First-principles data

Th6Mn23-type Yb₆Fe₂₃
functional: r2SCAN meta-GGA
volume: 15 Å3/atom
measured: volume 14.71 Å³/atom (diffraction)

Nb5Mo4Fe (space group P4/mmm)
functional: r2SCAN meta-GGA
bulk modulus B: 210 GPa

La₂GaSn (space group Amm2)
functional: r2SCAN meta-GGA
interband ε_2 averaged over 800–2500 nm: 16

Sr3Ni4P4 (space group Immm)
functional: r2SCAN meta-GGA
rigidity modulus: 53.0 GPa
tensile modulus: 134 GPa
ν: 0.26
ρ_calc: 5.36 g/cm3
bulk modulus of elasticity: 93.7 GPa
elastic anisotropy (universal index): 0.15